[MACE-MPA-0 (machine-learned potential)] CoPtFe2 (Pmmm, No. 47): volume = 13 Å³ per atom
[PBEsol] rhombohedral elemental bismuth (R-3m, No. 166), +3% uniaxial strain along [1-100], other dimensions held (remark: doubtful): density of states within about 0.2 eV of the Fermi level = 0.085 states/eV per atom
[PBE] NdFe4Co2Ge6 (Cmcm): lattice constant a = 8.134 Å, lattice constant b = 17.64 Å, lattice constant c = 5.161 Å
[r2SCAN] GaBAsSb (R3m), at 7.5 GPa: density of states within about 0.2 eV of the Fermi level = 0.316 states/eV per atom, mean Fermi velocity = 9.983 10⁵ m/s
[PBE] fluorite-type PtAl2 (Fm-3m): volume = 18 Å³ per atom; vs measured: volume 17.20 Å³/atom (diffraction)
[PBE] MoTe2 (molybdenum(IV) telluride), sheet, +3% biaxial strain in its plane (remark: doubtful): density of states within about 0.2 eV of the Fermi level = 0.238 states/eV per atom
[PBE] Co2Mn3O5 (R-3m, No. 166), -2.25% biaxial strain in the (11-20) plane (remark: doubtful): mean in-plane stress, positive in tension = -2.095 GPa
[PET-OMat-S (machine-learned potential)] AlScGaN3 (I4mm, No. 107): volume = 10 Å³ per atom
[revPBE] CsH2SbO4 (P2_1, No. 4), -2.25% biaxial strain in the (001) plane, other dimensions held (remark: doubtful): hole mass (harmonic mean over directions) = 8.551 m_e
[PET-MAD-S 1.6 (machine-learned potential)] C14 HfAl2 (P63/mmc), +1.6% biaxial strain in the (0001) plane: volume = 17 Å³ per atom
[GFN1-xTB (tight binding)] titanium(IV) oxide-II (Pbcn, No. 60), -1% uniaxial strain along [010] (remark: doubtful): electron effective mass = 3.79 electron masses; vs measured: unstrained TiO2 (anatase, I41/amd): electron mass 1 m_e (smallest effective mass, slightly oxygen-deficient)
[PBEsol] MgCd5S5Se (P31m, No. 157): bulk modulus = 59 GPa
[PBE] La2C3 (dilanthanum tricarbide) (I-43d, No. 220), -1% uniaxial strain along [111]: shortest distance from C to its first shell of neighbours = 1.331 Å, longest distance from C to its first shell of neighbours = 1.331 Å
[PBEsol] WTiO5 (Pmc2_1, No. 26) (remark: doubtful): hole mass (harmonic mean over directions) = 3.858 m_e
[MACE-MPA-0 (machine-learned potential)] SnLi2Pb (Fm-3m, No. 225), +4.5% shear strain between [110] and [001]: energy relative to the unstrained cell = 2.898 meV/atom, shear stress = 0.941 GPa
[PBE] Al8Mn4Lu (I4/mmm, No. 139), at 8 GPa: density of states within about 0.4 eV of the Fermi level = 0.599 states/eV per atom
[PBEsol] BeSiCO (Pm): energy relative to the I212121 order = 122.1 meV/atom
[PBE] Al2CoRh (C2/m, No. 12) (remark: not the ground state): magnetic moment = 0.2 μB per atom
[rev-vdW-DF2] WNbS2Te2 (P-6m2, No. 187), -1.2% biaxial strain in the (0001) plane: volume = 22 Å³ per atom
[PBEsol] ordered PbS0.5Se0.5 (P4/nmm, No. 129), +1.5% biaxial strain in the (001) plane, other dimensions held (remark: doubtful: the gap is so narrow that the bands may be inverted): electron effective mass = 0.12 electron masses
[MACE-MPA-0 (machine-learned potential)] BiNbO4 (bismuth orthoniobate) (P-4m2, No. 115): lowest optical phonon at the zone centre (negative if imaginary) = -148.6 cm⁻¹
[PBEsol] Ga3PAs2 (Cc), +2.25% biaxial strain in the (010) plane, other dimensions held: electron effective mass = 0.03 electron masses
[PBE] Zn3SiO5 (P4/nmm), -1% biaxial strain in the (001) plane: electron effective mass = 0.28 electron masses
[r2SCAN] Mo2W2SSe7 (P3m1, No. 156): calculated band gap = 0.7 eV